With optB86b-vdW, we obtain for Zr4NiCu3 (space group P4/mmm) a formation energy from the elements of -0.19 eV/atom.
With r²SCAN, we obtain for ordered Sn0.25Si0.25Ge0.5 (space group P3m1) a formation energy from the elements of 0.09 eV/atom.
With SCAN, we obtain for PbHg2ZnTeS3 (space group Pmm2) (remark: doubtful: it includes the strain energy of another functional's geometry) a formation energy from the elements of -0.38 eV/atom.
Calculations on MgAl2Se4 (space group Fd-3m) with MACE-MPA-0 (machine-learned potential) yield a formation energy from the elements of -0.96 eV/atom.
With SCAN+rVV10, we obtain for Al2NP (space group R3m) a formation energy from the elements of -0.85 eV/atom.
With MACE-MPA-0 (machine-learned potential), we obtain for Au2TlBiCl6 (space group R-3) a formation energy from the elements of -0.72 eV/atom.
With vdW-DF3-opt2, we obtain for HfSSe (space group P-3m1) a formation energy from the elements of -1.56 eV/atom.
Calculations on Ti3GeO8 (space group Pmmm) with SevenNet-0 (machine-learned potential) yield a formation energy from the elements of -2.70 eV/atom.
Calculations on K2TeBr4I2 (space group I4/mmm) with HSE06 yield a formation energy from the elements of -1.03 eV/atom.
With PBEsol, we obtain for ordered Sr0.5Ca0.5F2 (space group Cmmm) a formation energy from the elements of -3.86 eV/atom.
Calculations on Ta2CN (space group Amm2) with SOGGA yield a formation energy from the elements of -0.80 eV/atom.
Calculations on Zr3Cu4Ga2 (space group P-62m) with optB88-vdW yield a formation energy from the elements of -0.37 eV/atom.
With rev-vdW-DF2, we obtain for Ba2Mg2SeS3 (space group Pmm2) a formation energy from the elements of -1.86 eV/atom.
With rMS-RPBEl, we obtain for BaSrAl4O8 (space group P-31m) a formation energy from the elements of -2.95 eV/atom.
With AM05, we obtain for tetragonal Pt2Si a formation energy from the elements of -0.77 eV/atom. As measured, Pt2Si (I4/mmm) has a formation enthalpy of -190 kJ/mol, or -0.64 eV/atom (298.15 K, calorimetry).
Calculations on SrAuP (space group P-6m2) with PBEsol yield a formation energy from the elements of -0.95 eV/atom.
With OFR2, we obtain for Sr4Ir4CdInSi2 (space group I4mm) a formation energy from the elements of -0.52 eV/atom.
Calculations on TiWRuC (space group P-6m2) with HSE06 yield a formation energy from the elements of -0.41 eV/atom.
With TM, we obtain for AlInTeS5 (space group P1) a formation energy from the elements of -0.50 eV/atom.
With HSE06, we obtain for Zr2MoRh (space group Fm-3m) a formation energy from the elements of -0.53 eV/atom.
With AM05, we obtain for Ti6NbV2Zn3 (space group Cmmm) (remark: doubtful: it includes the strain energy of another functional's geometry) a formation energy from the elements of -0.08 eV/atom.
With r²SCAN, we obtain for K2HgTe2 (space group I4/mmm) a formation energy from the elements of -0.86 eV/atom.
Calculations on Zr2TaNbO8F2 (space group P2) with LDA (remark: doubtful: it includes the strain energy of another functional's geometry) yield a formation energy from the elements of -3.48 eV/atom.
With PBEsol, we obtain for Ba2SiO4 (space group Fddd) a formation energy from the elements of -3.00 eV/atom. When Ba2SiO4 (Pnma) is measured, the formation enthalpy is -2297 kJ/mol (298 K, calorimetry).
Calculations on BiAlO3 (space group Cm) with MACE-MPA-0 (machine-learned potential) yield a formation energy from the elements of -2.25 eV/atom.
With vdW-DF-cx, we obtain for PbZnSnS3 (space group P3m1) (remark: doubtful: it includes the strain energy of another functional's geometry) a formation energy from the elements of -0.72 eV/atom.
Calculations on AgYGaSn (space group Pmmm) with MACE-MPA-0 (machine-learned potential) yield a formation energy from the elements of -0.45 eV/atom.
Calculations on Cu3Au-type NbIr3 with LDA yield a formation energy from the elements of -0.62 eV/atom.
With r²SCAN, we obtain for Pb4Cd2S3Se3 (space group C2/m) a formation energy from the elements of -0.66 eV/atom.
With PBEsol, we obtain for NbVN2 (space group Pmm2) (2 + 2 superlattice) a formation energy from the elements of -1.28 eV/atom.
Calculations on HfZrCN (space group Pmma) with SCAN yield a formation energy from the elements of -1.41 eV/atom.
Calculations on ordered Sr0.5Ca0.5O (space group R-3m) with LDA (remark: doubtful: it includes the strain energy of another functional's geometry) yield a formation energy from the elements of -3.18 eV/atom.